DFT results

With r²SCAN, we obtain for CrRu2ZnHg in Pmmn (remark: doubtful: it includes the strain energy of another functional's geometry) an E_form of 0.21 eV/atom.
With GGA-PBEsol, we obtain for MgZrBi in P4/nmm (remark: without LO-TO splitting) a highest optical phonon frequency at Γ of 237 cm⁻¹.
With r²SCAN+D3(BJ), we obtain for PbZn3Se4 in R3m a calculated min. direct gap of 1.456 eV.
With rMS-RPBEl, we obtain for MnMoIr6 in P-6m2 (ferromagnetic alignment) a largest atomic spin magnetic moment of 3.092 Bohr magnetons.
Calculations on Co3Ni2 in P4/mmm with EAM (force field) yield an arithmetic mean of the Voigt and Reuss shear moduli of 71.16 GPa, a Young's modulus E in the Hill approximation of 188.6 GPa, a single-crystal elastic constant C11 of 303.7 GPa, a single-crystal elastic constant C12 of 81.83 GPa, a single-crystal elastic constant C13 of 154.1 GPa and a single-crystal elastic constant C33 of 226.8 GPa.
With PET-OMAD-S+D3(BJ) (machine-learned potential), we obtain for GeH3Cl in Cmc21 a lowest optical-branch frequency at the BZ center (negative for an imaginary mode) of 59.39 cm⁻¹.
Calculations on Li4MnPd5 in P4/mmm with GGA-PBEsol (remark: not the ground state) yield a single-crystal elastic constant C33 of 127.2 GPa, a single-crystal elastic constant C44 of 54.25 GPa, a Poisson's ratio from the Hill-averaged bulk and shear moduli of 0.323, a longitudinal wave velocity of the polycrystalline aggregate of 4.311 km s⁻¹, a shear sound speed (polycrystalline) of 2.204 km s⁻¹ and a Θ_D (elastic) of 312.2 K.
With GLLB-SC, we obtain for CsCoC4O4 in I-4 (-0.5% (001) biaxial strain) a calculated bandgap energy of 5.73 eV.
Calculations on Zr2Nb3CrN6 in P3m1 (ferromagnetic (10-10) sheets with alternating magnetization) with HSE03 (remark: doubtful: it includes the strain energy of another functional's geometry) yield an energy relative to the FM-initialized state of 64.34 meV per Cr atom.
Calculations on Co3Au3Ag2 in Pm with r²SCAN yield a density of states N(E) averaged over approximately E_F ± 0.4 eV of 0.505 states/eV per atom and a largest atomic spin magnetic moment of 2.089 Bohr magnetons.
With HSEsol, we obtain for Ca2LaSbO6 in P21/c a calculated min. direct gap of 5.638 eV.
With MACE-MPA-0+D3(BJ) (machine-learned potential), we obtain for InAl3PAs3 in Pmm2 (under uniaxial strain of -0.8% in the [001] direction) a volume of 23.3 Å^3/atom.
With r²SCAN, we obtain for BeCd5Te6 in P3m1 an E_form of -0.49 eV/atom.
With HSE06, we obtain for Y5HfZn6 in Immm (remark: doubtful: it includes the strain energy of another functional's geometry) an E_form of -0.33 eV/atom.
With GGA-PBEsol, we obtain for MgZn5O6 in C222 (+0.8% biaxial strain in the (010) plane) a calculated min. direct gap of 0.969 eV.
Calculations on Li2CdSiTe4 in I-42m (under uniaxial strain of -0.75% in the [001] direction) with r²SCAN yield an energy relative to the unstrained structure of 0.160 meV per atom and a σ (uniaxial, tension positive) of -0.202 GPa.
Calculations on Rb3ClBr2 in P-3m1 with GGA-PBEsol yield an E_form of -1.90 eV/atom.
With r²SCAN, we obtain for LaCo in P63/mmc (+1% biaxial strain parallel to (0001), zero out-of-plane strain) a density of states N(E) averaged over approximately E_F ± 0.2 eV of 0.604 states/eV per atom, a mean Fermi speed of 4.307 10⁵ m/s, an electron spin polarization in an energy window around E_F of 17.13 % and a largest atomic spin magnetic moment of 1.242 Bohr magnetons.
Calculations on C5FeO5 in C2/c (-2.4% biaxial strain in the (100) plane) with rVV10 yield an average electron effective mass of 4.38 m0.
Calculations on FeCu2 in Fmmm (+1.5% (001) biaxial strain) with MACE-MPA-0 (machine-learned potential) (remark: not the ground state) yield a volume of 12.1 Å^3/atom.
With MACE-MPA-0 (machine-learned potential), we obtain for Mn3Si in Fm-3m (+1% (001) biaxial strain) a volume of 11.0 Å^3/atom. Experiment gives unstrained Mn3Si (Fm-3m) a volume of 11.71 Å³/atom (diffraction).
With HSEsol, we obtain for PbO2 in I41/amd (+3% (100) biaxial strain) a volume of 15.9 Å^3/atom. In experiments on unstrained PbO2 (P42/mnm), the volume is 13.88 Å³/atom (diffraction).
Calculations on Mg4RhPd2Ag in R-3m (+1% (0001) biaxial strain) with PET-OMat-S (machine-learned potential) yield an energy relative to the unstrained structure of 1.811 meV per atom and a mean biaxial stress (tension positive) of 1.756 GPa.
With MACE-MPA-0 (machine-learned potential), we obtain for Hf3VCo4 in P4/mmm an E_form of -0.28 eV/atom.
Calculations on HfRh6Ga in P4/mmm with PET-OMat-S (machine-learned potential) yield an E_form of -0.50 eV/atom.
Calculations on Nb2CoAl4 in Cm (ferromagnetic (010) sheets with alternating magnetization) with r²SCAN+rVV10 (remark: doubtful: it includes the strain energy of another functional's geometry) yield an energy relative to the ferromagnetically initialized state of -9.95 meV per Co atom.
Calculations on C20H8N2S4 in P21/c with r²SCAN+D3(BJ) yield a calculated bandgap energy of 2.02 eV.
With GGA-PBEsol, we obtain for Fe6IrSi in R-3m a total magnetic moment per atom of 1.70 μB per atom.
Calculations on Ti2FePdSb2 in I-42d with GGA-PBEsol yield a volume of 17.8 Å^3/atom.
Calculations on Ta2NbSbO10 in Pm with GGA-PBEsol yield a shortest Nb–neighbor distance in the first coordination shell of 1.806 Å and a largest Nb–ligand distance in the first coordination shell of 2.050 Å.
Calculations on Sr2CaCl6 in C2/m with r²SCAN yield an onset of the high-absorption region (α ≥ 10/μm) of 6.452 eV, an optical reflectance for 589 nm light of 7.575 %, a n(589 nm) of 1.760, an imaginary part of the refractive index at 589 nm of 0.000, a n(193 nm) of 2.374 and an imaginary part of the refractive index at 193 nm of 0.133.
With HSE06, we obtain for RbAgSiCl6 in P312 (2 GPa) an onset of the high-absorption region (α ≥ 10/μm) of 6.515 eV, an optical reflectance for 589 nm light of 7.067 %, a n(589 nm) of 1.724, an imaginary part of the refractive index at 589 nm of 0.000, a n(193 nm) of 2.094 and an imaginary part of the refractive index at 193 nm of 0.116.